Compound  Space group  System  Functional  Remark  Result  lab value
ZrTe2  -  two-dimensional (2D) nanosheet  DFT-LDA  -  workfunction 5.1 eV  -
MnFePd2  P4/mmm, no. 123  -  r²SCAN  not the ground state  calculated energy gap 0.0 eV  -
hexagonal close-packed Ni  -  -  DFT-LDA  -  average volume per atom 10 Å³ per atom  Ni (Fm-3m): volume = 10.94 Å³/atom (diffraction)
YNi6Sn4Ge2  P6/mmm, no. 191  -  GGA-PBE  -  lattice constant a 5.312 Å; unit-cell parameter c 8.471 Å  -
SrAl2ZrO6  R32, no. 155  -  GGA-PBE  -  effective mass of electrons 1.84 mₑ  -
NaIn  C2/m, no. 12  -  DFT-LDA  -  DOS near EF (about ±0.2 eV) 0.450 states/eV per atom  -
In2GaAlO6  Cm, no. 8  +2% (001) biaxial strain, out-of-plane dimension fixed  DFT-LDA  -  effective mass of electrons 0.19 mₑ  -
BaZrIn6  P4/mmm, no. 123  uniaxial [001] strain of +2%  GGA-PBEsol  -  lattice constant a 4.612 Å; unit-cell parameter c 9.490 Å; density 7.546 g/cm3; average nearest-neighbor distance 3.192 Å; shortest center-to-vertex distance in the Ba coordination polyhedron 3.262 Å; d_max from Ba to its first coordination shell 3.455 Å  -
Zr3TiO8  Amm2  -1% uniaxial strain along [100]  rigid-ion Morse (force field)  doubtful  strain energy 0.891 meV/atom; σ_uniaxial (tensile > 0) -2.608 GPa  -
CaMg4Ta  P-6m2  on the lattice of CaMg4Hf  GGA-PBE  -  average nearest-neighbor distance 2.923 Å; average of the 16 shortest interatomic distances from the Ta site 3.501 Å  -
ordered Mg0.5Zn0.5Cl2  P-4m2, no. 115  uniaxial [110] strain of +2%  GW (G0W0@PBE)  -  calculated minimum direct band gap 6.690 eV  -
hexagonal diamond Si  -  +3.6% (0001) biaxial strain, out-of-plane dimension fixed  SCC-DFTB (tight binding)  without LO-TO splitting  highest phonon wavenumber at q = 0 (without LO–TO splitting) 491 cm⁻¹  unstrained Si (4-layer polytype, P63/mmc): highest zone-centre phonon = 516 cm⁻¹ (powder, Raman at room temperature)
NaLiMn2S4  Pmm2, no. 25  +0.5% equibiaxial strain in (001)  GGA-PBE  not the ground state  d_max from Na to its first coordination shell 2.859 Å; lattice strain Δd/d0 of the (001) planes -0.379 %  -
Ta3As5  Pmmm, no. 47  -  r²SCAN  -  calculated energy gap 0.0 eV  -
Tl2OsCl3Br3  Fmm2, no. 42  -  GGA-PBEsol  -  DOS near EF (about ±0.2 eV) 0.495 states/eV per atom; DOS spin polarization near EF -94.25 %; largest single-site spin moment (m_max) 1.246 μ_B  -
Hf2Zr3Ti3Si8  Pmm2, no. 25  at a pressure of 12 GPa  r²SCAN  -  lattice constant a 3.726 Å; unit cell dimension b 7.577 Å; unit-cell parameter c 8.612 Å; density 6.823 g/cm3; average nearest-neighbor distance 2.632 Å; shortest center-to-vertex distance in the Hf coordination polyhedron 2.673 Å  -
ordered AlP0.5As0.5  Cc, no. 9  -  PBE+D3(BJ)  doubtful: it includes the strain energy of another functional's geometry  enthalpy of formation -0.5 eV/atom  -
YCr4Ge2  P42/mnm  -  GGA-PBE  -  largest single-site spin moment (m_max) 0.000 μ_B  -
Ba2TiPbO6  Fm-3m, no. 225  -  GGA-PBEsol  -  enthalpy of formation -2.5 eV/atom  -
alpha-Li3N  -  -  GW (G0W0@PBEsol)  -  calculated minimum direct band gap 2.065 eV  -
cubic LaAlO3  Pm-3m  -  GGA-PBE  -  average volume per atom 11 Å³ per atom  volume = 11.11 Å³/atom (diffraction)
alpha-CsCl  Pm-3m, no. 221  +1% equibiaxial strain in (001)  DFT-LDA  -  average volume per atom 32 Å³ per atom  unstrained CsCl (Pm-3m): volume = 34.84 Å³/atom (diffraction)
BN  Fmm2, no. 42  -1.2% equibiaxial strain in (010)  DFT-LDA  -  average volume per atom 9 Å³ per atom  unstrained BN (F-43m): volume = 5.91 Å³/atom (diffraction)
B2 FeAl  -  -2% equibiaxial strain in (110)  GGA-PBEsol  -  magnetic moment per atom 0.3 μB/atom  -
GdYO2  R3m, no. 160  -2% equibiaxial strain in (0001)  GGA-PBE  -  magnetic moment per atom 2.1 μB/atom  -
LaFeO3  P3m1, no. 156  in the LaScO3 lattice  PW91+U  -  magnetic moment per atom 1.0 μB/atom  unstrained LaFeO3 (orthorhombic perovskite, Pnma): saturation moment per atom = 0.0088 μB (single crystal, in a saturating field, weak ferromagnetic moment of canted antiferromagnet, bulk)
Ti3V2N5  Immm, no. 71  uniaxial [100] strain of -0.5%  r²SCAN  -  lattice constant a 2.943 Å; unit cell dimension b 4.192 Å; unit-cell parameter c 14.85 Å; density 5.722 g/cm3; average nearest-neighbor distance 2.080 Å; shortest center-to-vertex distance in the V coordination polyhedron 2.080 Å  -
klockmannite CuSe  P63/mmc  -  GGA-PBE  -  DOS near EF (about ±0.4 eV) 0.360 states/eV per atom  -
In6N5P  P3m1, no. 156  -  r²SCAN  -  average volume per atom 17 Å³ per atom  -
Cd3SnSe3Te  P3m1, no. 156  -  HSE  -  calculated energy gap 1.4 eV  -
In2Ga3N5  C2  -  GFN1-xTB (tight binding)  -  lowest zone-center optical phonon frequency (negative if imaginary) 100.2 cm⁻¹  -
RbV3O8  P21/m, no. 11  -  PBE+U  -  largest single-site spin moment (m_max) 0.000 μ_B  -